Simulation summary

ZrTe in I41md | sX-LDA | average volume per atom 23.2 A^3/atom [experiment: ZrTe (P-6m2): volume = 23.63 Å³/atom (diffraction)]
NaAgS in F-43m, no. 216 | PBEsol+D3(BJ) | average volume per atom 18.9 A^3/atom
InSbSe in Pm, no. 6 | r²SCAN+D3(BJ) | average volume per atom 33.5 A^3/atom
HfZrCTe in P6_3mc, no. 186 | PET-MAD-S 1.6 (machine-learned potential) | average volume per atom 17.8 A^3/atom
YZnSn2 in P4/nmm, no. 129, +0.5% biaxial strain in the (001) plane | HSE06 | average volume per atom 23.4 A^3/atom
Ag2CdGeS4 in I-4, no. 82, +2.25% biaxial strain in the (001) plane | MACE-MPA-0 (machine-learned potential) | average volume per atom 24.0 A^3/atom
B1 HfN | r²SCAN | average volume per atom 11.6 A^3/atom [experiment: volume = 11.53 Å³/atom (diffraction)]
Sn7GeAs8Se8 in P2, no. 3, at 1 GPa | PET-OMat-S+D3(BJ) (machine-learned potential) | average volume per atom 26.8 A^3/atom
GaAlB2N4 in R3m, no. 160 | PBEsol | average volume per atom 8.4 A^3/atom
NaBaAgSnTeS3 in P1 | PBEsol | average volume per atom 26.8 A^3/atom
NiPd2Zn in Fm-3m, no. 225 | mBEEF | average volume per atom 13.4 A^3/atom
Mn2C in Pnnm, no. 58 | HSE06 (remark: doubtful) | average volume per atom 11.1 A^3/atom
ErCoCu in Imma, no. 74 | HSE06 (remark: doubtful: it relaxed to a cell whose proportions differ from the given one's by over 8%) | average volume per atom 16.9 A^3/atom
LaO2 in I4/mmm, no. 139 | PBEsol | average volume per atom 13.2 A^3/atom
CsLiZrF6 in P312 | r²SCAN | average volume per atom 18.6 A^3/atom
Li2TiF6 in P-31m, no. 162 | PET-MAD-S 1.6+D3(BJ) (machine-learned potential) | average volume per atom 9.9 A^3/atom [experiment: Li2TiF6 (P42/mnm): volume = 10.64 Å³/atom (diffraction)]
La3InC in Pm-3m, no. 221 | PBEsol | average volume per atom 27.6 A^3/atom
Ba2NiSeO6 in Fm-3m, no. 225 | r²SCAN (remark: not the ground state) | average volume per atom 12.5 A^3/atom
Al3GaP2Sb2 in C2 | PBEsol | average volume per atom 24.3 A^3/atom
Y2Fe4Si3Ge in Amm2, +2.4% biaxial strain in the (001) plane | r²SCAN | average volume per atom 15.4 A^3/atom
anatase-type ZrO2 in I4_1/amd, no. 141, -1.2% biaxial strain in the (110) plane | PET-OMat-S (machine-learned potential) | average volume per atom 14.5 A^3/atom [experiment: unstrained ZrO2 (P21/c): volume = 11.73 Å³/atom (298 K, diffraction)]
hcp Sc in P6_3/mmc, no. 194 | BLYP | average volume per atom 25.0 A^3/atom [experiment: volume = 24.97 Å³/atom (diffraction)]
Ga2Si2O7 in Fd-3m, no. 227 | r²SCAN0+SOC | average volume per atom 8.4 A^3/atom
Ru2O3 in Immm, no. 71 | PBEsol | average volume per atom 10.9 A^3/atom
Cs3AuF6 in P-1, no. 2, at 4 GPa | HSE06 | average volume per atom 20.6 A^3/atom
Pb3CdTe4 in Pmmm, no. 47, -2% biaxial strain in the (001) plane | PBEsol | average volume per atom 31.0 A^3/atom
Pb3HgSe3Te in R3m, no. 160 | r²SCAN+rVV10 | average volume per atom 28.5 A^3/atom
YVO4 in I4_1/amd, no. 141, -3% biaxial strain in the (001) plane | r²SCAN | average volume per atom 12.8 A^3/atom [experiment: unstrained YVO4 (I41/amd): volume = 13.28 Å³/atom (diffraction)]
Au2InGaTe4 in I-42m, no. 121 | MACE-MPA-0 (machine-learned potential) | average volume per atom 32.7 A^3/atom
LaCuHfS4 in Imma, no. 74 | PET-OMAD-S (machine-learned potential) | average volume per atom 22.0 A^3/atom
FePd3 in R-3m, no. 166 | optPBE-vdW | average volume per atom 14.8 A^3/atom
TaAlB4 in P6/mmm, no. 191 | HSE12s | average volume per atom 8.7 A^3/atom